Computed values

r2SCAN+rVV10 run on rhombohedral LuAc3Te6 in R-3c finished: magnetization M = 0.0 μ_B/atom
r2SCAN run on monoclinic Rb2FeI4 in P21 finished: volume per atom = 45 A^3/atom
r2SCAN run on hexagonal EuIr3B2 in P6/mmm finished: G = 140 GPa, elastic modulus (E) = 353 GPa
HSE06 run on BaP3 in C2/m finished: theoretical E_g^dir = 0.56 eV
PBE run on monoclinic BiPdAuO4 in C2/c finished: calculated density = 10.14 g/cm³, energy relative to competing phases = -25 meV per atom, E_coh per atom = 3.76 eV/atom, DOS at the Fermi level = 0.10 per eV per atom
r2SCANh run on CuCdO2Br in Cmcm finished: magnetization M = 0.0 μ_B/atom
r2SCAN run on Li4Mn2ZnGeAs2 in Imm2 finished: volume per atom = 17 A^3/atom
r2SCAN run on CaMgU2O8 in C2/m finished: calculated density = 6.82 g/cm³, energy relative to competing phases = 39 meV per atom, E_coh per atom = 6.43 eV/atom
r2SCAN+D4 run on triclinic CSCl6 in P-1 finished: volume per atom = 25 A^3/atom
r2SCAN run on trigonal RbNaZn2Sb2 in P-3m1 finished: ΔH_f = -0.5 eV/atom
r2SCAN+rVV10 run on orthorhombic TlF3 in Pnma finished: volume per atom = 12 A^3/atom [lab value: volume 12.25 Å³/atom (diffraction)]
PBEsol run on orthorhombic KAgO in Cmc21 finished: calculated density = 3.69 g/cm³ [lab value: KAgO (tetragonal, I-4): density 4.04 g/cm³ (X-ray density)]